DFT results

Task: estimate the DFT (PBEsol) result for Ba₃ZrTi₂O₉ [P4/mmm] ((001) in-plane biaxial strain of -1.2%).
Answer: a 4.011 angstrom, unit-cell parameter c 12.17 angstrom, volumetric mass density 6.301 g/cc, mean NN distance 2.150 angstrom, shortest Ti–neighbor distance in the first coordination shell 1.952 angstrom and distance from titanium to the furthest atom in its first coordination sphere 2.005 angstrom

Task: estimate the DFT (PBEsol) result for Ni₆AuCu₂Sn₃ [P3̄m1] ((0001) in-plane biaxial strain of +2%).
Answer: a 4.295 angstrom, unit-cell parameter c 10.26 angstrom, volumetric mass density 10.45 g/cc, mean NN distance 2.523 angstrom, shortest Sn–neighbor distance in the first coordination shell 2.505 angstrom and distance from tin to the furthest atom in its first coordination sphere 3.043 angstrom

Task: estimate the DFT (PBE) result for Sr₂TiRuO₆ [P4/mbm] ((001) in-plane biaxial strain of +1%).
Answer: a 5.606 angstrom, unit-cell parameter c 7.925 angstrom, volumetric mass density 5.603 g/cc, mean NN distance 2.109 angstrom, shortest Ru–neighbor distance in the first coordination shell 2.008 angstrom and distance from ruthenium to the furthest atom in its first coordination sphere 2.012 angstrom

Q: What does DFT (PBE) give for MgZn2Se3 [P3m1] (at 2 GPa)?
A: The a is 4.062 angstrom, the unit-cell parameter c is 9.992 angstrom, the volumetric mass density is 4.559 g/cc, the mean NN distance is 2.470 angstrom and the avg. NN distance at the Se site (4 neighbors) is 2.491 angstrom.

Task: estimate the DFT (PBE) result for CdFeTe₂ [P4̄m2] ((001) in-plane biaxial strain of +1%).
Answer: a 4.510 angstrom, unit-cell parameter c 6.215 angstrom, volumetric mass density 5.564 g/cc, mean NN distance 2.683 angstrom, shortest Te–neighbor distance in the first coordination shell 2.623 angstrom and distance from tellurium to the furthest atom in its first coordination sphere 2.865 angstrom

Q: What does DFT (LDA) give for Sn2CGe [R3m]?
A: The a is 3.871 angstrom, the unit-cell parameter c is 19.70 angstrom, the volumetric mass density is 6.276 g/cc, the mean NN distance is 2.301 angstrom, the shortest Ge–neighbor distance in the first coordination shell is 2.519 angstrom and the distance from germanium to the furthest atom in its first coordination sphere is 2.614 angstrom.

Task: estimate the DFT (PBE) result for HgTe [P3221] (+1% biaxial strain in the (0001) plane).
Answer: a 4.791 angstrom, unit-cell parameter c 10.36 angstrom, volumetric mass density 7.934 g/cc, mean NN distance 2.731 angstrom, shortest Hg–neighbor distance in the first coordination shell 2.731 angstrom and distance from mercury to the furthest atom in its first coordination sphere 2.731 angstrom
In the lab, unstrained HgTe (cubic, F-43m) shows a density of 8120 kg/m³.

Task: estimate the DFT (PBEsol) result for Ga2AlP3 [P3m1].
Answer: a 3.853 angstrom, unit-cell parameter c 9.438 angstrom, volumetric mass density 3.548 g/cc and mean NN distance 2.357 angstrom

Task: estimate the DFT (PBEsol) result for VCrB7C [Pm] (+1.5% biaxial strain in the (001) plane).
Answer: a 4.794 angstrom, unit-cell parameter b 2.863 angstrom, unit-cell parameter c 5.442 angstrom, volumetric mass density 4.238 g/cc, mean NN distance 1.791 angstrom and shortest C–neighbor distance in the first coordination shell 1.686 angstrom

Task: estimate the DFT (PBEsol) result for Tl₂InBi₃ [P3̄m1].
Answer: a 5.588 angstrom, unit-cell parameter c 6.521 angstrom, volumetric mass density 10.84 g/cc and mean NN distance 3.199 angstrom

Q: What does DFT (PBE) give for a two-dimensional (2D) nanosheet of Ta₂NiS₅?
A: The a is 3.415 angstrom, the unit-cell parameter b is 15.17 angstrom, the mean NN distance is 2.353 angstrom and the geometric thickness (center to center of the outermost atoms) is 4.133 angstrom.

Task: estimate the DFT (PBE) result for SrSn₂Si₂ [P3̄m1] (+2.25% axial strain in the [0001] direction).
Answer: a 4.736 angstrom, unit-cell parameter c 7.141 angstrom, volumetric mass density 4.564 g/cc, mean NN distance 2.852 angstrom, shortest Sn–neighbor distance in the first coordination shell 2.734 angstrom and distance from tin to the furthest atom in its first coordination sphere 2.805 angstrom

Task: estimate the DFT (r2SCAN) result for MgCdZn₂O₄ [P3m1] ((0001) in-plane biaxial strain of +2.25%).
Answer: a 3.388 angstrom, unit-cell parameter c 21.22 angstrom, volumetric mass density 5.219 g/cc, mean NN distance 2.011 angstrom, shortest Cd–neighbor distance in the first coordination shell 2.148 angstrom and distance from cadmium to the furthest atom in its first coordination sphere 2.245 angstrom

Q: What does DFT (PBE) give for α-NiS [P63/mmc]?
A: The a is 3.451 angstrom, the unit-cell parameter c is 5.191 angstrom, the volumetric mass density is 5.631 g/cc, the mean NN distance is 2.378 angstrom, the shortest S–neighbor distance in the first coordination shell is 2.378 angstrom and the distance from sulfur to the furthest atom in its first coordination sphere is 2.378 angstrom.
When NiS (P63/mmc) is measured, a = 3.42, c = 5.3 Å (β, B8) and the density is 5.5 g/cm³ (NiAs type).

Q: What does DFT (PBEsol) give for InGa3Al2N6 [Cm]?
A: The a is 16.78 angstrom, the unit-cell parameter b is 3.207 angstrom, the unit-cell parameter c is 5.206 angstrom, the volumetric mass density is 5.479 g/cc, the mean NN distance is 1.927 angstrom and the conventional unit cell angle β is 90.24 degrees.

Q: What does DFT (PBEsol) give for antiperovskite Sc₃InN?
A: The a is 4.420 angstrom, the volumetric mass density is 5.072 g/cc and the mean NN distance is 2.393 angstrom.
When it is measured, a = 4.45 Å (powder).

Q: What does DFT (PBEsol) give for rutile-type RuO₂ ((001) in-plane biaxial strain of -2.4%)?
A: The a is 4.361 angstrom, the unit-cell parameter c is 3.148 angstrom, the volumetric mass density is 7.381 g/cc, the mean NN distance is 1.904 angstrom, the shortest O–neighbor distance in the first coordination shell is 1.904 angstrom and the distance from oxygen to the furthest atom in its first coordination sphere is 1.967 angstrom.
Experimentally, unstrained RuO2 (P42/mnm) has a density of 7 g/cm³. Experimentally, unstrained RuO2 (rutile, P42/mnm) has a = 4.497, c = 3.105 Å.

Task: estimate the DFT (PBEsol) result for PdRuCo₈ [P2/m] ((010) in-plane biaxial strain of -1%).
Answer: a 6.095 angstrom, unit-cell parameter b 2.548 angstrom, unit-cell parameter c 7.391 angstrom, volumetric mass density 10.18 g/cc, mean NN distance 2.419 angstrom and shortest Pd–neighbor distance in the first coordination shell 2.509 angstrom

Q: What does DFT (r2SCAN) give for TiSiN₂O [P2₁] ((001) in-plane biaxial strain of +4.5%)?
A: The a is 5.838 angstrom, the unit-cell parameter b is 5.246 angstrom, the unit-cell parameter c is 5.467 angstrom, the volumetric mass density is 2.717 g/cc, the mean NN distance is 1.728 angstrom and the shortest Si–neighbor distance in the first coordination shell is 1.647 angstrom.

Task: estimate the DFT (PBEsol) result for CoCu [P6̄m2].
Answer: a 2.457 angstrom, unit-cell parameter c 4.162 angstrom, volumetric mass density 9.344 g/cc, mean NN distance 2.457 angstrom, shortest Co–neighbor distance in the first coordination shell 2.457 angstrom and distance from cobalt to the furthest atom in its first coordination sphere 2.518 angstrom

Task: estimate the DFT (r2SCAN) result for Ta5NbRu6 [C2/m].
Answer: a 12.95 angstrom, unit-cell parameter b 4.313 angstrom, unit-cell parameter c 8.064 angstrom, volumetric mass density 14.01 g/cc, mean NN distance 2.703 angstrom and conventional unit cell angle β 122.4 degrees

Q: What does DFT (PBEsol) give for ZrSn₃S₈ [R3̄m]?
A: The a is 7.330 angstrom, the unit-cell parameter c is 17.91 angstrom, the volumetric mass density is 4.207 g/cc and the mean NN distance is 2.571 angstrom.

Task: estimate the DFT (PBEsol) result for c-BP (-4.5% axial strain in the [111] direction).
Answer: a 4.470 angstrom, volumetric mass density 3.113 g/cc, mean NN distance 1.899 angstrom, shortest P–neighbor distance in the first coordination shell 1.899 angstrom, distance from phosphorus to the furthest atom in its first coordination sphere 1.948 angstrom and mean lateral strain ε_lat 0.500 %
In the lab, unstrained BP (cubic, F-43m) shows a density of 2.97 g/cm³ (theoretical density). In the lab, unstrained BP (sphalerite, F-43m) shows a = 4.538 Å (298 K, low-temperature form).

Q: What does DFT (PBE) give for Cd₃SSeTe [P3m1]?
A: The a is 4.417 angstrom, the unit-cell parameter c is 10.85 angstrom, the volumetric mass density is 5.215 g/cc and the mean NN distance is 2.659 angstrom.

Task: estimate the DFT (r2SCAN) result for Ca2HgH6 [I4/mmm].
Answer: a 4.030 angstrom, unit-cell parameter c 12.61 angstrom, volumetric mass density 4.650 g/cc and mean NN distance 2.083 angstrom

Task: estimate the rev-vdW-DF2 result for PdBrCl [Cc].
Answer: a 12.37 angstrom, unit-cell parameter b 3.856 angstrom, unit-cell parameter c 6.463 angstrom, volumetric mass density 4.885 g/cc, mean NN distance 2.373 angstrom and conventional unit cell angle β 101.9 degrees

Q: What does DFT (r2SCAN) give for Ba₂SrSi₆N₂O₁₂ [P3] (12 GPa)?
A: The a is 7.279 angstrom, the unit-cell parameter c is 5.974 angstrom, the volumetric mass density is 4.548 g/cc, the mean NN distance is 1.739 angstrom, the shortest Si–neighbor distance in the first coordination shell is 1.568 angstrom and the distance from silicon to the furthest atom in its first coordination sphere is 1.708 angstrom.

Q: What does DFT (PBE) give for Nb₈C₃N₅ [Pmmm] ((001) in-plane biaxial strain of +0.5%)?
A: The a is 3.151 angstrom, the unit-cell parameter b is 4.447 angstrom, the unit-cell parameter c is 12.62 angstrom, the volumetric mass density is 7.975 g/cc, the mean NN distance is 2.200 angstrom and the shortest Nb–neighbor distance in the first coordination shell is 2.155 angstrom.

Q: What does rev-vdW-DF2 give for NbMoSe₄ [P6̄m2] ((0001) in-plane biaxial strain of -3.6%)?
A: The a is 3.255 angstrom, the unit-cell parameter c is 13.10 angstrom, the volumetric mass density is 6.974 g/cc, the mean NN distance is 2.551 angstrom, the shortest Se–neighbor distance in the first coordination shell is 2.530 angstrom and the distance from selenium to the furthest atom in its first coordination sphere is 2.573 angstrom.

Task: estimate the DFT (PBEsol) result for BaLiAgGeSe₄ [I4̄] (+1% axial strain in the [001] direction).
Answer: a 6.982 angstrom, unit-cell parameter c 8.355 angstrom, volumetric mass density 5.223 g/cc, mean NN distance 2.548 angstrom, shortest Se–neighbor distance in the first coordination shell 2.365 angstrom and distance from selenium to the furthest atom in its first coordination sphere 2.663 angstrom

Q: What does DFT (PBE) give for Nd₂Ni₉B₆ [P6/mmm]?
A: The a is 5.252 angstrom and the unit-cell parameter c is 8.312 angstrom.

Q: What does DFT (PBE) give for thiospinel FeCr₂S₄ (4 GPa)?
A: The a is 9.746 angstrom, the volumetric mass density is 4.134 g/cc, the mean NN distance is 2.271 angstrom, the shortest S–neighbor distance in the first coordination shell is 2.232 angstrom, the distance from sulfur to the furthest atom in its first coordination sphere is 2.368 angstrom and the change in cell volume is -4.478 %.
Experiment gives FeCr2S4 (daubreelite, spinel, Fd-3m) at ambient pressure a density of 3.81 g/cm³. Experiment gives FeCr2S4 (spinel, Fd-3m) at ambient pressure a = 9.998 Å.